DFT results

r²SCAN+rVV10 with HSE06 band edges gives I-42d CuGaS2(110) on Pm-3m SrZrO3(110) a valence offset (film less substrate) of 1.93 eV and a conduction offset (film less substrate) of -0.736 eV.
r²SCAN+rVV10 gives F-43m InP(110) on C2/m As2Te3(201) a work of separation of 0.323 J/m², a shortest distance across of 2.50 Å and an interface dipole of 0.282 eV.
r²SCAN+rVV10 gives the CuMnAs(001) [P4/nmm]/NaBr(100) [Fm-3m] interface (remark: this method failed a lab check: work of separation) a work of separation of 0.461 J/m².
r²SCAN with HSE06 band edges predicts that the SiGe(001)–Sc interface has an electron barrier of 0.252 eV and a hole barrier of 0.782 eV.
r2SCAN predicts that CuBeAlSi2S7 (space group P61) has a volume of 21 Å³/atom.
r²SCAN+rVV10 with HSE06 band edges predicts that GeSb$_2$Te$_4$(0001) [R-3m] covered by GeSe(001) [Pnma] has a valence offset (film less substrate) of -0.141 eV and a conduction offset (film less substrate) of 0.963 eV.
r²SCAN+rVV10 with HSE06 band edges predicts that MoTe$_2$(001) [P2$_1$/m] on top of MgI$_2$(0001) [P-3m1] (remark: this method failed a lab check: a barrier's change between two metals on one substrate) has an electron barrier of 2.14 eV and a hole barrier of 2.00 eV.
r2SCAN predicts that rh-In$_2$O$_3$ has a volume of 13 Å³/atom. Experimentally, it has a volume of 12.61 Å³/atom (diffraction).